Computed values

tetragonal CuRhTi₂ (P4mm, #99) by DFT (PBE) (remark: doubtful: the average over energy may be far from the value at the Fermi level itself, and can even change the other way) → average DOS within approximately ±0.2 eV of the Fermi level 0.834 states/eV per atom
trigonal NbVC (P3m1, #156), on the lattice of TaNbC by PET-OMAD-S (machine-learned potential) → bulk modulus K 120 GPa
2H-GaCuO₂ by DFT (PBEsol) → atomic volume 10.9 Å³/atom [measured: GaCuO2 (R-3m): volume 11.32 Å³/atom (diffraction)]
hexagonal Lu (P6₃/mmc, #194) by DFT (PBE) → atomic volume 29.0 Å³/atom [measured: volume 29.50 Å³/atom (diffraction)]
rhombohedral YOF (R-3m), at 10 GPa by DFT (PBEsol) → (V − V0)/V0 -5.753 %
beta-AlCo, +2% uniaxial strain along [001] by SevenNet-l3i5 (machine-learned potential) → atomic volume 11.7 Å³/atom
half-Heusler PdLuSb (F-43m, #216) by DFT-LDA (remark: doubtful: the gap is so narrow that the bands may be inverted) → electron effective mass m* 0.62 m_e
BeZnSeTe (P3m1) by DFT (PBEsol) → a-axis length 3.966 Å, c-axis lattice parameter 6.526 Å, mass per unit volume 5.248 g cm⁻³, mean nearest-neighbor separation 2.332 Å, minimum first-shell distance around Be 2.224 Å, maximum distance from Be to its first-shell neighbors 2.435 Å
tetragonal RuMoTi₂ (P4/mmm, #123) by DFT (PBEsol) → Debye characteristic temperature from elastic data 429.5 K
tetragonal ordered InSb₀.₅P₀.₅ (P-4m2, #115) by DFT (PBEsol) → transverse sound velocity vt of the polycrystalline aggregate 2.149 km s⁻¹, Debye characteristic temperature from elastic data 230.4 K
rock-salt SrTe (Fm-3m) by r2SCAN+D3(BJ) → atomic volume 37.1 Å³/atom
cubic ordered K₀.₂₅Na₀.₇₅Cl (Pm-3m, #221) by WC → formation energy referenced to the Fm-3m phases of NaCl and KCl 36.04 meV atom⁻¹
cubic LiI (Pm-3m, #221) by DFT-LDA → energy relative to the rock-salt phase 291.5 meV atom⁻¹
ZrVB2 (P4/mmm), on the lattice of ZrVC2 by DFT (PBEsol) → basal-plane resistivity scaling figure of merit (ρ0λ) 9.101 10⁻¹⁶ Ω m², out-of-plane (c-axis) ρλ product 8.439 10⁻¹⁶ Ω m²
rock-salt BaO, at 1.5 GPa by r2SCAN meta-GGA → calculated electronic band gap 2.31 eV [measured: BaO (rocksalt, Fm-3m) at ambient pressure: band gap 4.0 eV]
cubic InCu₂Hf (Fm-3m, #225) by DFT (PBEsol) → atomic volume 15.7 Å³/atom